When tetragonal mercuric telluride (HgTe) in P42/mnm ((001)-plane biaxial strain: +1%) is calculated with SevenNet-0 (machine-learned potential) (remark: without LO-TO splitting), the highest phonon wavenumber at q = 0 (without LO–TO splitting) is 123 cm-1. As measured, HgTe (zinc blende, F-43m) has a highest zone-centre phonon of 116 cm⁻¹ (film, 1.5 K, resonant Raman scattering). When cubic Cs3SO4F in P-43m is calculated with HLE16, the mean electronic dielectric constant ε∞ is 2.012, the n∞ (orientational average) is 1.418 and the birefringence n∥ − n⊥ relative to the optic axis is 0.000. When monoclinic SbInSe3 in P21/m is calculated with HSE03, the computed minimum vertical band gap is 1.372 eV. Experiment gives SbInSe3 (Pnma) a band gap of 0.92 eV (optical measurement). When cubic La2AuGe in Fm-3m is calculated with SevenNet-l3i5 (machine-learned potential), the formation energy from the elements is -0.83 eV/atom. We ran hybrid DFT (HSE06) on orthorhombic GaAl2B2N5 in Imm2 (at 2 GPa) and found that its computed energy band gap is 4.02 eV. We ran DFT-LDA on K2CsOI in P4/mmm and found that its computed energy band gap is 0.34 eV. We ran DFT (r2SCAN) on tetragonal Au3AsTe4 in I-42m (same cell size and shape as Cu3AsTe4) (remark: without LO-TO splitting) and found that its highest phonon wavenumber at q = 0 (without LO–TO splitting) is 226 cm-1. When tetragonal Cs2MgI4 in I4/mmm is calculated with DFT-LDA, the hole eff. mass (directional harmonic avg.) is 0.901 m₀. We ran DFT (PBEsol) on cubic MgZn3Se4 in P-43m and found that its CBM effective mass is 0.11 m₀. We ran PBEsol+DMFT on trigonal V4CN in P-3m1 (same cell size and shape as Ta4CN) and found that its largest long-lived d-shell local moment in the paramagnetic state is 0.335 μ_B, its maximum short-time (τ = 0) d-shell moment is 1.956 μ_B and its m*/m_band is 1.458. When Li3MoO3F3 in R3 is calculated with DFT-LDA, the computed energy band gap is 4.03 eV. We ran DFT (PBEsol) on hexagonal Mo2BGe in P63/mmc (remark: without LO-TO splitting) and found that its highest phonon wavenumber at q = 0 (without LO–TO splitting) is 651 cm-1. When tetragonal CeTaSbO in P4/nmm is calculated with DFT (PBEsol), the formation energy from the elements is -1.66 eV/atom. We ran DFT (r2SCAN) on tetragonal Fe2Ni3Pt in P4/mmm and found that its electronic density of states near the Fermi level (within about 0.2 eV) is 0.971 states/eV per atom, its electron spin polarization in an energy window around EF is -64.41 %, its isotropic shear modulus μ (Hill approximation) is 71.76 GPa, its E_VRH is 192.8 GPa, its single-crystal elastic constant C11 is 312.7 GPa and its single-crystal elastic constant C12 is 120.5 GPa. When rhombohedral La4Ti3O12 in R-3 ((0001)-plane biaxial strain: +0.75%) is calculated with DFT (r2SCAN), the cell volume per atom is 12.4 Å³/atom. When unstrained La4Ti3O12 (R-3) is measured, the volume is 12.33 Å³/atom (diffraction). We ran HISS on tetragonal SrFeCoSi2 in I-4m2 ((001)-plane biaxial strain: +1.5%) and found that its computed energy band gap is 0.00 eV. When monoclinic strontium gallate (SrGa2O4) in P21/m is calculated with AM05, the computed minimum vertical band gap is 3.136 eV. When AgZrRuRh in F-43m (on the lattice of MgZrRuRh) is calculated with DFT-LDA, the electronic density of states near the Fermi level (within about 0.2 eV) is 1.055 states/eV per atom and the average vF is 2.614 10⁵ m/s. When rhombohedral GdScO2 in R-3m (at 8 GPa) is calculated with SCAN+rVV10, the highest spin moment of any atom is 6.836 μ_B. When LaRhNiGa2 in I-4m2 is calculated with DFT (PBEsol), the electronic density of states near the Fermi level (within about 0.2 eV) is 0.666 states/eV per atom, the isotropic shear modulus μ (Hill approximation) is 41.58 GPa, the E_VRH is 110.8 GPa, the single-crystal elastic constant C11 is 150.3 GPa, the single-crystal elastic constant C12 is 95.65 GPa and the single-crystal elastic constant C13 is 89.63 GPa. We ran LDA+SOC on tetragonal FrCdI2Cl in P4/mmm (remark: doubtful: the cell and its end members may not have kept one structure) and found that its alloy formation enthalpy from the Pm-3m parent compounds FrCdCl3 and FrCdI3 is 23.08 meV per atom. We ran DFT-LDA on orthorhombic CrTiHfN3 in Imm2 and found that its total magnetic moment per atom is 0.33 μ_B/atom. We ran rSCAN on BaCu in R-3m (remark: doubtful) and found that its average vF is 3.619 10⁵ m/s. When KTaP2 in I-42d is calculated with WC, the formation energy from the elements is -0.27 eV/atom. We ran vdW-DF-cx on RbKPdC2 in P3m1 and found that its computed energy band gap is 1.60 eV. We ran HSE03 on monoclinic Zn5Ge in C2/m (same cell size and shape as Pd5Ge) and found that its electronic density of states near the Fermi level (within about 0.2 eV) is 0.286 states/eV per atom. When rhombohedral tin(IV) selenide (SnSe2) in R-3m (at 3 GPa) is calculated with vdW-DF-cx, the lowest zone-center optical phonon frequency (negative if imaginary) is 114.4 cm-1. When monoclinic In2AsP in Cm is calculated with r²SCANh, the cell volume per atom is 26.9 Å³/atom. When rhombohedral Na2TaBiO6 in R3 ((0001)-plane biaxial strain: +1.6%) is calculated with rev-vdW-DF2, the strain energy is 3.901 meV per atom and the average of the two in-plane principal stresses (tension taken as positive) is 3.408 GPa. When AlSb in F-43m (+2.25% shear strain between [110] and [001]) is calculated with hybrid DFT (HSE06), the computed minimum vertical band gap is 2.150 eV, the strain energy is 1.919 meV per atom and the shearing stress is 0.931 GPa. In experiments on unstrained AlSb (F-43m), the smallest direct gap is 2.2 eV (Gamma-point gap). When rhombohedral Cd4ZnSTe4 in R3m ((11-20)-plane biaxial strain: -0.5%) is calculated with hybrid DFT (HSE06), the lowest zone-center optical phonon frequency (negative if imaginary) is 22.92 cm-1. We ran DFT (r2SCAN) on Rh2Cu3 in R-3m and found that its total magnetic moment per atom is 0.40 μ_B/atom.